First-principles data

With PET-OMat-S (machine-learned potential), we obtain for Zn7S4Te3 (space group R3m) a volume of 24.0 Å³ per atom.
With DFT-r2SCAN, we obtain for orthorhombic CaScNi2Al4 (space group Amm2) a volume of 16.9 Å³ per atom.
With HISS+SOC, we obtain for tetragonal HfTiPd (space group P4/nmm) a volume of 17.6 Å³ per atom.
Calculations on monoclinic Zn3Sn2SiP6 (space group C2) with DFT-r2SCAN yield a volume of 21.3 Å³ per atom.
Calculations on orthorhombic TaAu (space group Cmme) with LAK yield a volume of 18.6 Å³ per atom.
With SevenNet-l3i5 (machine-learned potential), we obtain for tetragonal LiRbK2OI2 (space group I4mm) a volume of 34.6 Å³ per atom.
With OFR2, we obtain for trigonal BaSbAsO6 (space group P312) a volume of 14.7 Å³ per atom.
With DFT-HSE06, we obtain for chalcopyrite CuInSe2 (space group I-42d) a volume of 24.9 Å³ per atom. When it is measured, the volume is 24.29 Å³/atom (diffraction).